First-principles data

r²SCAN run on CdCo₈MgB₈ (Pmmn) finished: density = 7.11 g/cm³, energy above competing phases = 38 meV/atom, cohesive energy = 5.24 eV/atom, states at Fermi level = 0.29 per eV per atom
HSE06 run on Ga4Al2O9 (P-3c1) finished: complexity factor of the electrons in HSE06 = 1, electron mass in HSE06, in the lightest direction = 0.31 mₑ, electron mass in HSE06, in the heaviest direction = 0.33 mₑ, least vertical distance from the electrons' band to the next, near its edge, in HSE06 = 1.17 eV, assured complexity factor of the electrons in HSE06 = 1, assured density-of-states mass of the electrons in HSE06 = 0.31 mₑ
r2SCAN+rVV10 run on (001) MoAs₂Se surface (P1̄) finished: surface energy = 0.55 J/m2
r²SCAN run on Sc2CS (R-3m), (10-14) surface finished: work function = 4.03 eV
r2SCAN+rVV10 run on Y₄O₄NI (P3̄m1) finished: density = 5.57 g/cm³, energy above competing phases = 135 meV/atom, cohesive energy = 6.65 eV/atom
PBEsol run on GaHf₃B₃Sb₂ (P321) finished: volume = 15.8 Å³/atom
revTPSS run on TiRu8Si7 (Pm-3m) finished: density = 8.73 g/cm³, states at Fermi level = 0.17 per eV per atom
PBEsol run on Os2GeSi2 (Pbcn) finished: formation energy = -0.34 eV/atom
G0W0@r2SCAN (with r2SCAN's spin-orbit coupling added) run on LiBiSe2 (P-3m1) finished: calculated least direct gap by G0W0 with spin-orbit coupling = 1.09 eV, calculated excess of the least direct gap over the band gap by G0W0 with spin-orbit coupling = 0.03 eV
HSEsol run on rock-salt calcium oxide finished: volume = 13.4 Å³/atom [experiment: volume 13.94 Å³/atom (298 K, diffraction)]
r²SCAN run on GaIrSc (Pnma) finished: bulk modulus = 147 GPa
r2SCAN+rVV10 run on Tl₂Zr₃B₄ (P6̄m2) finished: magnetic moment = 0.00 μB/atom